Within PBE, HfSi5C6 (space group P3m1) is found to have a hole effective mass (harmonic mean over directions) of 0.794 m₀.
ReMo2WS8 (space group P3m1) (+3.6% biaxial strain in the (0001) plane) was studied in PBE+D3(BJ), where its net magnetization equals 0.04 μB/atom.
Within r2SCAN, PbK2F6 (space group Fm-3m) is found to have a theoretical energy band gap of 4.20 eV.
Within PET-OMat-S (machine-learned potential), SnNiP2O8 (space group C2/m) is found to have an average volume per atom of 11.7 Å3/atom.
A sheet of I was studied in HSE06, where its theoretical energy band gap equals 0.00 eV.
Within PET-OMat-S (machine-learned potential), Pb5Se3Te2 (space group C2/m) (-0.8% biaxial strain in the (0001) plane) is found to have an average volume per atom of 31.9 Å3/atom.
B2 AgLi (-2% uniaxial strain along [110]) was studied in PBEsol, where its minimum optical phonon frequency ω_min at the Γ point (imaginary modes negative) equals 330.7 cm-1.
Ga5P4As (space group R3m) was studied in PBE (remark: doubtful), where its average ε_∞ equals 11.19.
WMoS4 (space group P-6m2) (+1% biaxial strain in the (0001) plane) was studied in GFN1-xTB (tight binding), where its theoretical minimum direct band gap equals 1.011 eV. As measured, unstrained WMoS4 (alloy, P63/mmc) has a smallest direct gap of 1.85 eV (photoluminescence).
Nb4Ta3ZrN8 (space group P3m1) was studied in PBEsol, where its electronic density of states near the Fermi level (within about 0.4 eV) equals 0.232 states/eV per atom.
Within vdW-DF, FeAs2 (space group Pnnm) (remark: doubtful: the gap is so narrow that the bands may be inverted) is found to have a hole effective mass (harmonic mean over directions) of 1.610 m₀.
Within PBEsol, Cd2Mg2TeSe3 (space group R3m) is found to have a bulk modulus K of 46 GPa.
Within r2SCAN, trirutile VTa2O6 (spins ferromagnetic) is found to have a net magnetization of 0.33 μB/atom.
VTi2WSi4 (space group Pmm2) was studied in PBEsol, where its theoretical energy band gap equals 0.00 eV.
Within r2SCAN, Ga2TeS (space group R-3m) is found to have an electronic density of states near the Fermi level (within about 0.2 eV) of 0.428 states/eV per atom and a mean carrier speed at the Fermi energy of 8.342 10⁵ m/s.
Within PBE, Hf2SrBaO6 (space group P4/mmm) (+0.8% biaxial strain in the (001) plane) is found to have an average volume per atom of 14.8 Å3/atom.
Ga3InP4 (space group P3m1) was studied in PBE, where its density equals 4.186 g/cm³, its mean nearest-neighbour distance equals 2.407 Å, its a equals 3.959 Å, its c-axis length equals 26.18 Å and its avg. NN distance at the P site (4 neighbors) equals 2.436 Å.
Within PBE, CaMg2As2 (space group P-3m1) (+1.6% biaxial strain in the (0001) plane, other dimensions held) is found to have an E_strain of 4.824 meV/atom and a mean in-plane normal stress in the tension-positive convention of 1.990 GPa.
NiIrTi2Si2 (space group P21/m) was studied in PET-OMat-S (machine-learned potential), where its average volume per atom equals 14.0 Å3/atom.
A free-standing 2D crystal of PtNiO4 (+4% biaxial strain in its plane) was studied in PBE, where its CBM depth below vacuum equals 6.78 eV.
Within MACE-MPA-0+D3(BJ) (machine-learned potential), Mo4SeS7 (space group Cm) is found to have a minimum optical phonon frequency ω_min at the Γ point (imaginary modes negative) of 25.11 cm-1.
TiSiO4 (space group Cmmm) was studied in r2SCAN0, where its theoretical minimum direct band gap equals 3.747 eV.
Within r2SCAN, Nb2TiZrN4 (space group R3m) is found to have a ΔE_f of -1.56 eV per atom.
Zn5SSe3Te (space group Imm2) was studied in r2SCAN, where its ΔE_f equals -0.79 eV per atom.